| Crystal | Symmetry | Functional | Result | experiment |
|---|---|---|---|---|
| α-Co2Si | - | revPBE+D3 | a-axis lattice constant 4.780 Å; b-axis lattice constant 3.659 Å; c-axis length 6.943 Å | a = 4.918, b = 3.738, c = 7.109 Å (diffraction, on the paper's own axes) |
| yuanjiangite (AuSn) | - | r²SCAN0 | a-axis lattice constant 4.338 Å; c-axis length 5.573 Å | a = 4.328, c = 5.523 Å (hexagonal) |
| Heusler Ni2HfAl | Fm-3m | AM05 | a-axis lattice constant 6.018 Å | a = 6.08 Å |
| SrMgSnSe4 | Fdd2 | PBE+D3 | a-axis lattice constant 21.623 Å; b-axis lattice constant 21.808 Å; c-axis length 13.365 Å | a = 21.76, b = 21.858, c = 13.406 Å (293 K, diffraction, on the paper's own axes) |